A V(C)× center in TiHfCN (No. 160) (28-atom cell, from the pure elements) was studied in DFT (PBEsol), where its formation enthalpy equals 1.31 eV.
Cd5ZnSSe5 (No. 6) was studied in DFT (PBE), where its lattice parameter along the a axis equals 7.428 angstrom, its b lattice parameter equals 4.271 angstrom and its c equals 10.53 angstrom.
ZrSi2GeO8 (No. 10) was studied in DFT (PBE), where its average volume per atom equals 9.7 Å³ per atom.
Within r2SCAN meta-GGA, a (11-20) slab of dicalcium nitride (No. 166) (8.9 Å film) is found to have a WF of 2.26 eV. As measured, Ca2N (R-3m) has a work function of 3.5 eV (photoemission).
Within DFT (PBE), the (110) surface of NbPt2Al3 (Pmc21) (3.7 Å film) is found to have a WF of 4.11 eV.
Within SevenNet-0 (machine-learned potential), a (001) slab of FeB-type titanium monosilicide (No. 62) (4.9 Å film) is found to have a specific surface energy of 1.92 J/m².
Within optB88-vdW, a sheet of MoSSe (P63mc) (2 layers) (remark: doubtful) is found to have a conduction-band effective mass of 0.72 m0.
Within DFT (PBEsol), a (11-20) slab of 2H-barium manganite (No. 194) (5.8 Å film) (remark: not the ground state) is found to have an ionization potential (IP) of 3.82 eV.
Within DFT-LDA, a (10-10) slab of aluminum nitride (10.7 Å film) is found to have a CBM depth below vacuum of 3.20 eV. In the lab, AlN (wurtzite, P63mc) shows an electron affinity of 1.9 eV (298 K).
An In(Zn) center in lithium zinc antimonide (No. 36) (1 in 8) was studied in PBE+D3(BJ) (remark: doubtful: it includes the strain energy of another functional's geometry), where its ΔE_sub equals 1.00 eV.
The (110) surface of NiO (Fm-3m) (8.6 Å film) was studied in rev-vdW-DF2 (remark: doubtful), where its density of states N(E) averaged over approximately E_F ± 0.2 eV equals 0.744 states/eV per atom.
Within r²SCAN+D3(BJ), a sheet of CdTeMoO6 (P-421m) (1 layer) is found to have an energy of cleavage of 0.56 J/m².
Within WC, B-niobium pentoxide (remark: doubtful: it includes the strain energy of another functional's geometry) is found to have an E_f of -2.85 eV/atom. As measured, Nb2O5 (phase not stated) has a formation enthalpy of -454.7 kcal/mol (298 K).
Within rVV10, a two-dimensional structure of carbon (No. 166) (3 layers) is found to have an energy of cleavage of 0.43 J/m².
A two-dimensional structure of aluminum chloride (No. 12) (2 layers) was studied in PET-OMAD-S+D3(BJ) (machine-learned potential), where its energy of cleavage equals 0.26 J/m².
Within PBE0@PBE, a (0001) slab of GaAlO3 (No. 148) (8.8 Å film) is found to have a CBM depth below vacuum of 2.07 eV.
Within rVV10, a (010) slab of ordered In0.5Al0.5P (No. 26) (13.8 Å film) is found to have a CBM depth below vacuum of 4.06 eV.
Within r2SCAN meta-GGA, an O(N) center (site 4 of 8) in ordered Sn0.5Si2.5N4 (No. 6) (4.17% O) is found to have a lattice parameter along the a axis of 7.783 angstrom, a b lattice parameter of 2.977 angstrom, a c of 7.947 angstrom, a ⟨d_NN⟩ (dopant site, 2-fold coordination) of 1.684 angstrom and a lattice volume change on a per-atom basis of 1.076 %.
Within DFT (PBEsol), the (10-11) surface of SnGe2 (P-3m1) (6.9 Å film, hydrogen-capped) is found to have an ionization potential (IP) of 4.55 eV.
Within r²SCAN+SOC, TiNi3-type ThPd3 (P63/mmc) is found to have a density of states N(E) averaged over approximately E_F ± 0.4 eV of 0.211 states/eV per atom.
Within DFT (PBE), zinc-blende aluminum phosphide is found to have an average volume per atom of 21.2 Å³ per atom.
Within r²SCAN+rVV10, LiMoC2 (R-3m) is found to have a density of states N(E) averaged over approximately E_F ± 0.2 eV of 0.333 states/eV per atom and a mean magnitude of the group velocity on the Fermi surface of 4.624 10⁵ m/s.
Within MACE-MPA-0 (machine-learned potential), SnGe2SiO8 (No. 5) (remark: doubtful: the cell and its end members may not have kept one structure) is found to have a mixing enthalpy with respect to C2 Ge3SiO8 and C2 Sn3SiO8 of 25.6 meV atom⁻¹.
Within DFT (PBE), Na2Li4CdCl8 (I4/mmm) is found to have an E_f of -1.68 eV/atom.